DFT results

At the PBEsol level, PuRhIn (P-62m) (remark: not the ground state) shows a formation energy of -0.55 eV/atom. According to rev-vdW-DF2, trigonal PbSi₉C₂ (#156) has a density of states within about 0.4 eV of the Fermi level of 0.189 states/eV per atom. According to PBEsol, Nb5MoSn2 (P-4m2) (-3% biaxial strain in the (001) plane) has a density of states within about 0.2 eV of the Fermi level of 0.856 states/eV per atom, an energy relative to the unstrained cell of 39.50 meV/atom and a mean in-plane stress, positive in tension of -12.47 GPa. At the r2SCAN+D3(BJ) level, rhombohedral IrSe₂ (#166) shows a volume of 21.1 Å³/atom. As measured, IrSe2 (Pnma) has a volume of 19.35 Å³/atom (diffraction). According to AM05, tetragonal In₃N₂As (#139) has a volume of 16.3 Å³/atom. At the r2SCAN level, VPb2 (Fddd) (on the lattice of TaPb2) shows a mean distance to the nearest neighbour of 2.925 Å and a mean distance from the V site to its 10 nearest neighbours of 2.986 Å. At the CHGNet 0.3.0 (machine-learned potential) level, cubic IrRuZnGa (#216) shows a volume of 13.9 Å³/atom. At the AM05 level, orthorhombic CoPt₂ (#71) (spins up-down-up-down) shows a net magnetic moment of 0.00 μB/atom. According to sX-LDA, cubic ordered K₀.₅Rb₀.₅UO₃ (#225) (remark: doubtful: the result may have an error that comes from the set-up or the analysis) has an onset of strong absorption (10 per μm) of 6.254 eV, a reflectance at 589 nm of 11.09 %, a refractive index at 589 nm of 1.998, an extinction coefficient at 589 nm of 0.000, a refractive index at 193 nm of 2.820 and an extinction coefficient at 193 nm of 0.395. At the rMS-RPBEl level, cubic YReNi₄ (#216) (on the lattice of YMnNi4) shows a density of states within about 0.2 eV of the Fermi level of 0.984 states/eV per atom, a spin polarisation near the Fermi level of -36.06 % and a largest spin moment on one atom of 1.636 μB. According to r2SCAN, monoclinic Cu₃Fe₂Co (#6) (at 6 GPa) has a net magnetic moment of 1.19 μB/atom. At the LAK level, a two-dimensional (2D) nanosheet of Sb₂SeS₂ (+3% biaxial strain in its plane) shows a hole mass (harmonic mean over directions) of 1.137 m_e, an energy relative to the unstrained cell of 8.363 meV/atom and a mean in-plane stress, positive in tension of 0.882 N/m. At the mBEEF level, tetragonal RuWO₄ (#109) shows a formation energy of -1.75 eV/atom. According to r2SCAN, cubic ordered SnAs₀.₂₅P₀.₇₅ (#221) has a density of states within about 0.2 eV of the Fermi level of 0.323 states/eV per atom, a shear modulus (Hill average) of 39.74 GPa, a Young's modulus (Hill average) of 102.3 GPa, an elastic constant C11 of 164.2 GPa, an elastic constant C12 of 37.70 GPa and an elastic constant C44 of 28.85 GPa. According to HSE06+D3, C4H12Ag2N4O8Pt (P21/c) has a computed band gap of 3.09 eV. At the r2SCAN+D4 level, monoclinic C₁₄H₈S₆ (#14) (at 1 GPa) shows a mean electron effective mass of 2.09 m_e. At the PBEsol level, KAg3ZrSe2S2 (Cmm2) (+3% biaxial strain in the (001) plane) shows a hole mass (harmonic mean over directions) of 0.812 m_e, an energy relative to the unstrained cell of 9.206 meV/atom and a mean in-plane stress, positive in tension of 1.864 GPa. According to MVS, tetragonal CuPd₅Cd₂ (#139) (on the lattice of AgPd5Cd2) has a density of states within about 0.2 eV of the Fermi level of 0.561 states/eV per atom. At the PBEsol level, trigonal Yb₂O₂S (#164) (at 3 GPa) (remark: doubtful) shows a mean electron effective mass of 0.63 m_e. At the HSE06 level, orthorhombic Pb₂CdSnTe₄ (#22) (remark: doubtful: it includes the strain energy of another functional's geometry) shows an energy relative to the I4/mmm order of -8.575 meV/atom. According to r2SCAN, monoclinic Sb₇O₅F₁₁ (#5) (remark: doubtful) has a hole mass (harmonic mean over directions) of 3.495 m_e. According to HSE06+D3, hexagonal Xe (#194) (at 4 GPa) has a mean electron effective mass of 0.30 m_e. According to r2SCAN, orthorhombic MgHf₄N₅ (#71) has a computed band gap of 0.00 eV. According to HSE06, rhombohedral Pd₃Au₂Sn₃ (#166) has a shear modulus (Hill average) of 21.15 GPa, a Young's modulus (Hill average) of 59.60 GPa, an elastic constant C11 of 118.9 GPa, an elastic constant C12 of 91.92 GPa, an elastic constant C13 of 98.24 GPa and an elastic constant C33 of 196.5 GPa. According to LAK, Cs2PdO2 (Immm) has a mean electron effective mass of 1.27 m_e. According to MACE-MPA-0 (machine-learned potential), Cd6SSeTe4 (P3m1) has a bulk modulus of 36 GPa. At the PET-OMAD-S (machine-learned potential) level, N-Nb₂O₅ (+3% biaxial strain in the (100) plane) shows a volume of 14.5 Å³/atom. As measured, unstrained Nb2O5 (C2/c) has a volume of 11.91 Å³/atom (diffraction). At the LDA level, Sn3ZnO4 (Amm2) (remark: doubtful: it includes the strain energy of another functional's geometry) shows a formation energy of -1.45 eV/atom. According to PET-OMat-S (machine-learned potential), orthorhombic CaNiSi₃ (#65) (remark: without LO-TO splitting) has a highest zone-center phonon frequency of 462 cm-1. At the LDA level, Al2STe2 (Imm2) shows a hole mass (harmonic mean over directions) of 0.467 m_e. According to rev-vdW-DF2, ZrPbTe4 (Cmc21) (at 1.5 GPa) has a volume of 30.7 Å³/atom. At the rVV10 level, Ag2TeI6 (R-3) shows a computed band gap of 1.14 eV.